crystal & symmetry & system & functional & remark & result & observed \\
\hline
MgCrF$_6$ & R$\bar{3}$ & Fe-on-Cr substitution, on 1 of 4 sublattice sites & LDA+U & - & net spin moment of the cell 10 μB; largest spin moment on one atom 3.719 μB & - \\
MgC$_5$P$_2$H$_{16}$O$_9$Cl$_2$ & P$\bar{1}$ & neutral vacant C site (site 4 of 5), 70-atom supercell, elemental reference states & rVV10 & - & formation energy -0.31 eV & - \\
YAuSi & P$\bar{6}$2m & - & DFT-PBEsol & - & volume 19.0 Å³ per atom & YAuSi (P63mc): volume 20.03 Å³/atom (diffraction) \\
Ga4PSb3 & R3m & In substituting for Ga (site 1 of 4), 1 in 16 & DFT-PBEsol & - & density of states within about 0.4 eV of the Fermi level 0.067 states/eV per atom & - \\
HfNb2Ge & - & (001) film, about 8 Å thick (on the ordered crystal's own axes), with Ta for the outermost Nb & HSE12s & - & work function 4.42 eV & - \\
Rb$_2$TiCl$_4$Br$_2$ & I4/mmm & S-on-Cl substitution, on 1 of 16 sublattice sites & DFT-PBEsol & - & net spin moment of the cell 1 μB; largest spin moment on one atom 0.464 μB & - \\
Ca$_3$Mg$_4$Y$_2$ & P$\bar{3}$m1 & (11$\bar{2}$0) surface, film 11.0 angstroms in thickness & HISS & - & density of states within about 0.2 eV of the Fermi level 0.847 states/eV per atom & - \\
gallium(II) sulfide & R$\bar{3}$m & C-on-S substitution, on 1 of 14 sublattice sites & HSE06+D3(BJ) & - & calculated widest gap near the Fermi level 1.474 eV; calculated gap between filled and empty levels 0.839 eV & GaS (3-layer polytype, R-3m): band gap 2.55 eV (film, room-temperature photoluminescence) \\
Sc$_2$Fe$_3$Ir & R$\bar{3}$m & - & HISS & - & density of states within about 0.4 eV of the Fermi level 0.264 states/eV per atom; spin polarisation near the Fermi level 2.01 %; largest spin moment on one atom 3.139 μB & - \\
IrCuZnGa & I$\bar{4}$m2 & - & DFT-PBEsol & without LO-TO splitting & highest zone-center phonon frequency 214 cm⁻¹ & - \\
bismuth tantalate & P$\bar{1}$ & Pt-on-Bi substitution (site 2 of 2), on 1 of 4 sublattice sites & revTPSS & - & net spin moment of the cell 1 μB; largest spin moment on one atom 0.491 μB & - \\
Co$_2$ZrGe$_2$ & I4/mmm & (100) surface, film 5.7 angstroms in thickness & HISS+SOC & doubtful: the cells may be in different spin or electronic states, so their differences needn't come from the stated change & density of states within about 0.2 eV of the Fermi level 0.511 states/eV per atom & - \\
RhPt$_4$ & R$\bar{3}$m & (10$\bar{1}$1) surface, film 7.1 angstroms in thickness & r²SCAN+rVV10+SOC & - & work function 5.59 eV & - \\
CoAuSn$_4$ & - & (10$\bar{1}$0)-oriented film, slab thickness ca. 8 Å, Miller indices {211} in the underlying cubic lattice, Sb substitution at the outermost Sn positions & DFT-HSE06 & doubtful: a label or description may not fit the structure that was computed & work function 4.50 eV & - \\
NpSi & Cmcm & (001) surface, 17.0 Å film & DFT-PBEsol & - & surface energy 1.74 J/m² & - \\
Ba$_2$V$_2$Ni$_2$AsP$_3$ & C2 & - & DFT-PBEsol & - & density of states within about 0.4 eV of the Fermi level 0.548 states/eV per atom; spin polarisation near the Fermi level 30.39 %; largest spin moment on one atom 0.973 μB; energy of mixing from BaVNiP2 and BaVNiAs2 in the I-4m2 structure 1.694 meV/atom & - \\
V$_3$Mo$_2$ & R$\bar{3}$m & (11$\bar{2}$0) surface, film 4.2 angstroms in thickness & MS-B86bl & - & density of states within about 0.2 eV of the Fermi level 1.569 states/eV per atom & - \\
SnPt3S8 & P2/m & sheet, 1 layer & DFT (LDA) & - & ionization potential 6.37 eV & - \\
Ta$_6$CoSn$_2$ & P31m & - & DFT-r2SCAN & - & lattice constant a 7.359 Å; lattice constant c 3.446 Å & - \\
scheelite-type yttrium orthovanadate & - & - & DFT-HSE06 & - & lattice constant a 5.015 Å; lattice constant c 11.21 Å; density 4.803 g/cm³; mean distance to the nearest neighbour 1.816 Å; shortest distance between two atoms 1.709 Å & a = 5.04, c = 11.24 Å (powder, X-ray diffraction); YVO4 (I41/amd): density 4.22 g/cm³ (298 K) \\
Ta$_2$W$_2$S$_7$Te & P1 & - & SCAN+rVV10 & - & density of states within about 0.4 eV of the Fermi level 0.426 states/eV per atom & - \\
two-layer pseudowollastonite (calcium metasilicate) & - & Ta-on-Ca substitution (site 2 of 2), on 1 of 6 sublattice sites & DFT-PBEsol & doubtful: two programs disagree under PBEsol & largest spin moment on one atom 1.272 μB & - \\
Ca2Mg3Ag & P63/mmc & (10-10) surface, 10.5 Å film & DFT (LDA) & - & work function 3.18 eV & - \\
β1-Cu$_3$Al & Fm$\bar{3}$m & Si-on-Cu substitution (next to 4 Al and 4 Cu), on 1 of 24 sublattice sites & DFT-HSE06 & - & substitution energy 0.72 eV & - \\
MgCd$_2$ZnSe$_4$ & P3m1 & (11$\bar{2}$0) surface, film 8.4 angstroms in thickness & r²SCAN+D3(BJ) & - & ionization potential 6.21 eV & - \\
Ni$_8$P & I4/mmm & (100) surface, film 10.9 angstroms in thickness & PET-OMat-S (machine-learned potential) & - & surface energy 2.29 J/m² & - \\
Hf$_4$InC$_2$As & P$\bar{6}$m2 & neutral C-on-As antisite defect, 32-atom simulation cell & SCAN+rVV10 & - & density of states within about 0.4 eV of the Fermi level 0.390 states/eV per atom & - \\
TaMn$_2$B$_4$ & Immm & P-on-B substitution (3-fold site), on 1 of 20 sublattice sites & DFT-HSE06 & - & density of states within about 0.4 eV of the Fermi level 0.225 states/eV per atom; spin polarisation near the Fermi level 12.42 %; net spin moment of the cell 26.64 μB; largest spin moment on one atom 2.932 μB & - \\
LaRuIrP2 & P4/nmm & - & DFT-HSE06 & - & density of states within about 0.4 eV of the Fermi level 0.262 states/eV per atom & - \\
Sr$_5$O$_4$ & I4/m & (001) surface, film 10.4 angstroms in thickness & r²SCAN+D3(BJ)-ATM & - & ionization potential 2.28 eV & - \\
BaCuSb & P63/mmc & (11-20) surface, 6.8 Å film & N12-SX & - & electron affinity 2.54 eV & - \\
YZrN$_2$ & R$\bar{3}$m & Ti-on-Zr substitution, on 1 of 7 sublattice sites & r²SCAN+SOC & - & density of states within about 0.4 eV of the Fermi level 0.242 states/eV per atom & - \\